With r2SCAN+DMFT at 600 K with a fixed double counting, paramagnetic, we obtain for LaFe2GeC (Cmcm) (double counting: fixed, bands: r2scan, kelvin: 600) a paramagnet's gap by DMFT of 0.0 eV, a paramagnet's largest lasting local moment along one axis by DMFT of 0.77 μB and a largest instantaneous local moment along one axis by DMFT of 1.94 μB.
With PBEsol+DMFT at 600 K with a fixed double counting, paramagnetic, we obtain for Ti2MnIn (P4/mmm) (double counting: fixed, bands: pbesol, kelvin: 600) a paramagnet's gap by DMFT of 0.0 eV, a mass enhancement by DMFT of 1.26, an electronic heat capacity coefficient γ by DMFT, per formula unit of 7.1 mJ/(mol K²), a lasting local moment by DMFT of 0.25 μB and a largest instantaneous local moment along one axis by DMFT of 1.90 μB.
Measurements on MnPt (P4/mmm) find a band gap of 0 eV (metallic, no gap). Calculations on MnPt (P4/mmm) with PBEsol+DMFT at 600 K with a fixed double counting, paramagnetic yield a paramagnet's gap by DMFT of 0.0 eV, a largest instantaneous local moment along one axis by DMFT of 4.03 μB and a paramagnet's largest lasting local moment along one axis by DMFT of 3.93 μB.
Calculations on Mn2Ni3Ga (Cmmm) (double counting: fixed, bands: r2scan, kelvin: 600) with r2SCAN+DMFT at 600 K with a fixed double counting, paramagnetic yield a paramagnet's gap by DMFT of 0.0 eV, a paramagnet's largest lasting local moment along one axis by DMFT of 3.50 μB and a largest instantaneous local moment along one axis by DMFT of 3.67 μB.